DFT results

| Formula | Symmetry | Case | experiment | Functional | Remark | Result |
|---|---|---|---|---|---|---|
| AuZn | P63/mmc | (10-10) surface, 10.5 Å film | bulk AuZn (CsCl type, Pm-3m): band gap 0 eV (a metal, no gap) | PBE | - | computed band gap Eg 0.00 eV |
| (11-20)-oriented HfTiCo2Sb2 surface | #160 | 8.4 Å film | - | r2SCAN | - | ionization potential 4.27 eV |
| (11-20)-oriented ZrTiN2 surface | #187 | 4.6 Å film | - | SevenNet-0 (machine-learned potential) | - | surface energy 2.08 J/m2 |
| Ge (germanium) | #206 | - | Ge (Fd-3m): volume 22.63 Å³/atom (298 K, diffraction) | GFN1-xTB (tight binding) | - | volume 22.6 Å^3/atom |
| LiInO2 | I41/amd | (100) surface, 6.5 Å film | - | HSE06@PBE | - | ionization potential 6.57 eV |
| NbVO4 | #109 | neutral oxygen vacancy (Vac_O) (next to 1 Nb and 2 V), 36-atom cell | - | PBEsol | - | electronic density of states near the Fermi level (within about 0.4 eV) 0.447 states/eV per atom; spin polarisation near the Fermi level 46.59 %; M_tot per cell 11.44 μ_B; largest local magnetic moment (spin contribution) 1.387 μ_B |
| (11-20)-oriented 2H-cuprous aluminate surface | - | 5.8 Å film | - | PBE | - | ionization potential 4.84 eV |
| CoRu | #123 | - | - | r2SCAN | doubtful: it includes the strain energy of another functional's geometry | ΔE_mix vs. Fm-3m Co and Fm-3m Ru 205.2 meV/atom |
| B3As2Sb | #156 | neutral arsenic vacancy (VAs) (site 1 of 2), 24-atom cell | - | AM05 | - | M_tot per cell 1 μ_B; largest local magnetic moment (spin contribution) 0.529 μ_B |
| Pt4SeS7 | #156 | free-standing 2D crystal, 2 layers | - | HSE03 | doubtful | ionization potential 5.93 eV |
| (11-20)-oriented ScAlCTe surface | #160 | 11.4 Å film | - | PBEsol | - | computed Eg (direct) 0.678 eV |
| HfTiO4 (hafnium titanate) | #13 | (001) surface, 10.1 Å film | - | HSE06 | - | ionization potential 7.01 eV |
| orthorhombic ZnGeN2 | Pna21 | (100) surface, 8.3 Å film | - | PBE+D3 | doubtful: it includes the strain energy of another functional's geometry | surface energy 2.01 J/m2 |
| In2Ga2SSe3 | #156 | neutral selenium vacancy (VSe) (site 2 of 3), under +1% of biaxial strain in the (0001) plane (on the ordered crystal's own axes), 32-atom cell, from the pure elements | - | SevenNet-0+D3(BJ) (machine-learned potential) | - | energy of formation 2.34 eV |
| CsI3 (cesium triiodide) | #62 | (001) surface, 15.1 Å film | - | PBEsol | - | E_vac − E_CBM 4.07 eV |
| In3Al2P5 | #8 | germanium at the phosphorus position (GeP) (site 4 of 5), 1 in 15 | - | PBE | - | unit-cell edge length a 7.065 angstrom; lattice parameter b 4.082 angstrom; c-axis lattice parameter 17.01 angstrom; ⟨d⟩ from the doped site to its 4 NNs 2.555 angstrom; per-atom volume change ΔV/V0 0.863 % |